Mn5Ga2Sn intermetallic (Imm2) was studied in r²SCAN+rVV10, where its average volume per atom equals 14.9 Å3/atom.

ordered CsGe0.5Si0.5 (C2/c) (NSP calculation) was studied in r²SCAN, where its average volume per atom equals 40.4 Å3/atom.

Within r²SCAN, Ti4TaSi3 (I4/mcm) is found to have an average volume per atom of 15.5 Å3/atom.

Within r²SCAN, NiO(OH) (Fdd2) is found to have an average volume per atom of 7.2 Å3/atom.

C14 Laves phase HfMn2 was studied in PBE, where its average volume per atom equals 14.1 Å3/atom. When it is measured, the volume is 14.79 Å³/atom (diffraction).

Within PBE, Ti3MoAl2 intermetallic (P-3m1) is found to have an average volume per atom of 16.1 Å3/atom.

Within r²SCAN, Lu12Ni2Sn3 intermetallic (I4/mmm) is found to have an average volume per atom of 25.2 Å3/atom.

SbSBr (R-3m) was studied in rev-vdW-DF2, where its average volume per atom equals 28.2 Å3/atom. When SbSBr (Pnma) is measured, the volume is 26.18 Å³/atom (diffraction).